| Crystal | Symmetry | measured | Functional | Volume of the MLFF-optimized structure without DFT optimization [A^3/atom] | Energy of formation ΔEf from a machine-learned interatomic potential at the geometry optimized with that potential rather than DFT [eV per atom] | Machine-learned force field energy above the hull of competing phases (MLFF-optimised geometry, not optimised by DFT) [meV atom⁻¹] |
|---|---|---|---|---|---|---|
| Li3MgB6C6 | P-31m | - | a learned potential, on a structure that the potential relaxed and DFT didn't | 8.56 | -0.276 | 74 |
| Pd7Ga2O10 | Imm2 | - | a learned potential, on a structure that the potential relaxed and DFT didn't | 11.73 | -0.988 | 45 |
| HgIn2S2 | P-3m1 | - | a learned potential, on a structure that the potential relaxed and DFT didn't | 27.12 | -0.456 | 96 |
| Na2TaN2 | P-3m1 | - | a learned potential, on a structure that the potential relaxed and DFT didn't | 15.08 | -0.710 | 70 |
| Ca2Sc4SiS5 | C2/m | - | a learned potential, on a structure that the potential relaxed and DFT didn't | 19.54 | -1.904 | 104 |
| Sc3Pt2AuSiAs2 | Imm2 | - | a learned potential, on a structure that the potential relaxed and DFT didn't | 18.97 | -1.007 | 190 |
| Rb2Li2Mg3H4F6 | I4/mmm | - | a learned potential, on a structure that the potential relaxed and DFT didn't | 11.61 | -2.236 | 38 |
| B2CO2F6 | C2/m | - | a learned potential, on a structure that the potential relaxed and DFT didn't | 13.82 | -2.592 | 14 |
| B5CN4 | C2/m | - | a learned potential, on a structure that the potential relaxed and DFT didn't | 8.85 | -0.951 | 132 |
| Zn4SbPI2 | I-42m | - | a learned potential, on a structure that the potential relaxed and DFT didn't | 27.75 | -0.354 | 37 |
| Ir4Si3As | Cmc21 | - | a learned potential, on a structure that the potential relaxed and DFT didn't | 14.42 | -0.575 | 45 |
| Co2BeGa | P4/mmm | - | a learned potential, on a structure that the potential relaxed and DFT didn't | 10.23 | -0.297 | 10 |
| Zr3Ti2CuAlTe2 | Amm2 | - | a learned potential, on a structure that the potential relaxed and DFT didn't | 19.14 | -0.521 | 112 |
| diplatinum silicide (Pt2Si) | Pnnm | Pt2Si (I4/mmm): volume = 15.49 Å³/atom (diffraction), formation enthalpy = -190 kJ/mol, or -0.64 eV/atom (298.15 K, calorimetry) | a learned potential, on a structure that the potential relaxed and DFT didn't | 14.94 | -0.526 | 129 |
| NiCuAl3 | Cmcm | - | a learned potential, on a structure that the potential relaxed and DFT didn't | 14.13 | -0.410 | 13 |
| Y3AlTe4Se2 | Cmc21 | - | a learned potential, on a structure that the potential relaxed and DFT didn't | 29.42 | -1.543 | 26 |